{"formula": "zinc-blende Si0.5Ge0.5", "sg": "F-43m", "xc": "DFT-PBEsol", "B0 [GPa]": 82}
{"formula": "monoclinic C2 Cs1 Lu1 O6", "sg": "C2/c", "xc": "MS2", "enthalpy of formation [eV/atom]": -2.18}
{"formula": "ordered GaSe0.25S0.75", "case": "free-standing 2D crystal, uniaxially strained in-plane by -0.8%, normal to a shortest lattice vector", "xc": "DFT-PBEsol", "remark": "doubtful", "hole conductivity effective mass (directional harmonic mean) [mₑ]": 3.484}
{"formula": "trigonal ordered In0.125Ga0.875Se", "sg": "P3m1", "case": "under +2.4% shear between [1-100] and [0001]", "xc": "r2SCAN+D3(BJ)", "me* [mₑ]": 0.14}
{"formula": "trigonal Ag1 Al1 Cu1", "sg": "P3m1", "xc": "DFT (LDA)", "Fermi-surface average of vF [10⁵ m/s]": 9.362}
{"formula": "tetragonal Co1 Mn1 Pd3 Pt3", "sg": "P-4m2", "xc": "DFT-r2SCAN", "average DOS within approximately ±0.2 eV of the Fermi level [states/eV per atom]": 0.742, "spin polarization ratio near the Fermi energy [%]": -9.41, "maximum spin magnetic moment on a single atom [μB]": 4.089}
{"formula": "rhombohedral Cu2 Ga2 Pt1", "sg": "R3m", "xc": "DFT-PBE", "average DOS within approximately ±0.2 eV of the Fermi level [states/eV per atom]": 0.422, "directionally averaged bare plasma frequency [eV]": 6.349, "Drude ħω_p (ab-plane component) [eV]": 6.915, "bare c-axis plasma frequency ωp,c [eV]": 5.027, "direction-averaged ρλ [10⁻¹⁶ Ω m²]": 9.979, "basal-plane ρλ [10⁻¹⁶ Ω m²]": 8.142}
{"formula": "ThCr2Si2-type BaPd2As2", "sg": "I4/mmm", "case": "started as I4/mmm", "xc": "PW91", "average DOS within approximately ±0.2 eV of the Fermi level [states/eV per atom]": 0.435}
{"formula": "monoclinic Co2 Fe1 Nb1 O6", "sg": "P21/c", "xc": "DFT-r2SCAN", "net magnetization [Bohr magnetons per atom]": 0.10}
{"formula": "trigonal C6 Ge1 Si5", "sg": "P3m1", "xc": "DFT-r2SCAN", "remark": "doubtful: it includes the strain energy of another functional's geometry", "enthalpy of formation [eV/atom]": -0.24}
{"formula": "orthorhombic Ag1 K2 S4 V1", "sg": "Fddd", "xc": "DFT-r2SCAN", "hole conductivity effective mass (directional harmonic mean) [mₑ]": 1.239}
{"formula": "Ge3Si3N8", "sg": "Pm", "case": "+2% uniaxial strain along [001], other dimensions held", "xc": "DFT-PBE", "calculated band gap [eV]": 2.87}
{"formula": "tetragonal ordered Sn0.5Ge0.5O", "sg": "P4/nmm", "case": "under biaxial strain of -3% in the (001) plane", "xc": "r2SCAN+rVV10", "frequency of the lowest Γ-point optical mode (negative values denote imaginary frequencies) [cm⁻¹]": 61.30}
{"formula": "cubic ordered Mg0.5Cd0.5Ti2O4", "sg": "F-43m", "xc": "rSCAN", "average DOS within approximately ±0.4 eV of the Fermi level [states/eV per atom]": 0.382, "spin polarization ratio near the Fermi energy [%]": 77.67, "maximum spin magnetic moment on a single atom [μB]": 0.825}
{"formula": "orthorhombic ordered Sn0.5Si0.5O2", "sg": "Cmmm", "case": "under biaxial strain of +2.4% in the (010) plane", "xc": "MACE-MPA-0 (machine-learned potential)", "total energy per atom referenced to zero strain [meV per atom]": 23.22, "half-trace of the in-plane stress tensor (compression negative) [GPa]": 14.41}
{"formula": "tetragonal Pt1 S7 Sn3 Zr1", "sg": "I4mm", "case": "at the lattice parameters of Pb3ZrPtS7", "xc": "DFT-PBEsol", "mean nearest-neighbour (NN) spacing [Å]": 2.455, "average Sn-site bond length (first coordination sphere) [Å]": 2.965}
{"formula": "rhombohedral GeSe", "sg": "R3m", "case": "under biaxial strain of +1% in the (0001) plane", "xc": "DFT-PBE", "total energy per atom referenced to zero strain [meV per atom]": 1.377, "half-trace of the in-plane stress tensor (compression negative) [GPa]": 0.937}
{"formula": "trigonal Hf1 S1 Se3 V1", "sg": "P3m1", "case": "-2% uniaxial strain parallel to [11-20]", "xc": "PBE+D3(BJ)", "average DOS within approximately ±0.2 eV of the Fermi level [states/eV per atom]": 0.320, "spin polarization ratio near the Fermi energy [%]": 50.39, "maximum spin magnetic moment on a single atom [μB]": 1.126, "total energy per atom referenced to zero strain [meV per atom]": 3.026, "longitudinal stress in uniaxial tension (+) or compression (−) [GPa]": -2.192}
{"formula": "Ga3Al3N5P", "sg": "P3m1", "xc": "PET-MAD-S 1.6 (machine-learned potential)", "atomic volume [Å^3/atom]": 12.2}
{"formula": "NbWTe4", "case": "sheet, +2% uniaxial strain along a shortest lattice vector", "xc": "DFT (LDA)", "remark": "doubtful: the average over energy may be far from the value at the Fermi level itself, and can even change the other way", "average DOS within approximately ±0.2 eV of the Fermi level [states/eV per atom]": 0.689}
{"formula": "orthorhombic O4 Ti1 W1", "sg": "Pmn21", "case": "under biaxial strain of -2% in the (001) plane", "xc": "DFT-PBEsol", "average DOS within approximately ±0.4 eV of the Fermi level [states/eV per atom]": 0.414, "total energy per atom referenced to zero strain [meV per atom]": 8.246, "half-trace of the in-plane stress tensor (compression negative) [GPa]": -5.860}
{"formula": "orthorhombic Ga1 In2 Sb3", "sg": "Imm2", "xc": "PET-MAD-S 1.6 (machine-learned potential)", "atomic volume [Å^3/atom]": 32.9}
{"formula": "trigonal Al1 As1 In3 N3", "sg": "P3m1", "xc": "DFT-r2SCAN", "average DOS within approximately ±0.4 eV of the Fermi level [states/eV per atom]": 0.056}
{"formula": "Hf1 S2", "case": "free-standing 2D crystal, uniaxially strained in-plane by +3%, normal to a shortest lattice vector", "xc": "MACE-MPA-0 (machine-learned potential)", "remark": "without LO-TO splitting", "highest phonon wavenumber at q = 0 (without LO–TO splitting) [cm⁻¹]": 316}
{"formula": "trigonal C3 Si2 Sn3", "sg": "P3m1", "xc": "DFT-PBEsol", "atomic volume [Å^3/atom]": 17.7}
{"formula": "hexagonal Co1 O3 Sc1", "sg": "P63/mmc", "case": "at 3 gigapascals", "xc": "PET-OMat-S (machine-learned potential)", "atomic volume [Å^3/atom]": 10.9}
{"formula": "fluorite CdF2", "sg": "Fm-3m", "xc": "revPBE", "remark": "without LO-TO splitting", "highest phonon wavenumber at q = 0 (without LO–TO splitting) [cm⁻¹]": 273, "expt.": "highest zone-centre phonon 315 cm⁻¹ (300 K, Raman scattering)"}
{"formula": "hexagonal In1 N1", "sg": "P63/mmc", "xc": "rSCAN", "energy relative to wurtzite [meV per atom]": 360.6}
{"formula": "monoclinic Al1 Ga1 O3", "sg": "Cm", "xc": "vdW-DF-cx", "enthalpy of formation [eV/atom]": -2.56}
{"formula": "rhombohedral Ni1 Rh1", "sg": "R-3m", "case": "at the lattice parameters of CoNi", "xc": "DFT (LDA)", "calculated band gap [eV]": 0.00}
{"formula": "tetragonal Li1 Rb1 S1", "sg": "P4/nmm", "xc": "RPBE", "me* [mₑ]": 0.33}
{"formula": "SnSi7C8", "sg": "Cm", "case": "-0.5% biaxial strain in the (001) plane", "xc": "MACE-MPA-0+D3(BJ) (machine-learned potential)", "total energy per atom referenced to zero strain [meV per atom]": 0.889, "half-trace of the in-plane stress tensor (compression negative) [GPa]": -2.609}